Computed values

Formula & Space group & Case & Functional & Remark & Result & experiment \\
\hline
CeSi2 & I41/amd, no. 141 & - & DFT (r2SCAN) & - & bulk modulus K 80 GPa & - \\
Co3Mn5 & Im-3m, no. 229 & (211) facet & DFT (r2SCAN) & - & E_surf 2.43 J/m2 & - \\
Zr9Re4B & P63/mmc & - & DFT (r2SCAN) & - & net magnetization 0.00 Bohr magnetons per atom & - \\
NbTiC & Imma, no. 74 & (110) facet & the study of adsorption in HSE06 (starting from r2SCAN's structures) & - & H adsorption energy (HSE06) -0.975 eV & - \\
MgBaO2 & P3121, no. 152 & - & G0W0 from r2SCAN (with r2SCAN's spin-orbit coupling added) & - & theoretical G0W0+SOC direct band gap 5.56 eV; theoretical energy difference between the lowest direct and fundamental quasiparticle gaps (G₀W₀ including spin–orbit coupling) 0.10 eV & - \\
Ba5O4 & I4/m, no. 87 & - & r2SCAN+rVV10 & - & density ρ 5.80 g/cm³; decomposition energy ΔEd (compound minus competing phases) 62 meV/atom; cohesion energy 4.96 eV per atom; Fermi-level density of states 0.31 per eV per atom & - \\
ZrLu2CaN4 & Cmmm, no. 65 & - & DFT (r2SCAN) & - & net magnetization 0.00 Bohr magnetons per atom & - \\
HoCrO3 & Pnma & (121) surface & r2SCAN+U & - & E_surf 1.76 J/m2 & - \\
Ni2Zr4N & Fd-3m, no. 227 & (111) facet & the study of adsorption in BEEF-vdW (on RPBE's structures) & - & σ_BEEF-vdW(ΔE_ads(O)) 0.23 eV & - \\
ZnCd4O5 & R3m, no. 160 & - & HSEsol & - & theoretical energy gap 0.99 eV & Cd0.8Zn0.2O (alloy, Fm-3m): optical gap 2.52 eV (film, Optical gap) \\
Cu19Sn16 & P1 & (110) surface & DFT (r2SCAN) & - & E_surf 0.86 J/m2 & - \\
MgBeSe2 & I-42d & Bi on Se's site & the study of a defect (r2SCAN, against HSE06's band edges) & - & ΔHf of the defect at EF = E_VBM + Eg/2 in its most favorable growth limit 2.17 eV & - \\
BiSb2Te3 & P-3m1, no. 164 & neutral Te vacancy (VTe), Te-rich limit & r2SCAN+rVV10 & - & defect formation energy 1.63 eV & - \\
BiIn3Te4 & I4/mmm & interstitial Ni & r2SCAN+rVV10 & sensitive to the k-mesh & binding energy for single-Ni insertion -0.63 eV & - \\
AlMo2C MAX phase & - & H in an interstitial position (H_i) & DFT (r2SCAN) & - & binding energy for single-H insertion -0.67 eV; relaxation volume of one H interstitial 1.5 Å³; difference in total cell magnetic moment (with minus without one interstitial H atom) 0.00 μ_B & - \\
Th4Ce3O14 & C2/m, no. 12 & - & DFT (r2SCAN) & - & bulk modulus K 195 GPa & - \\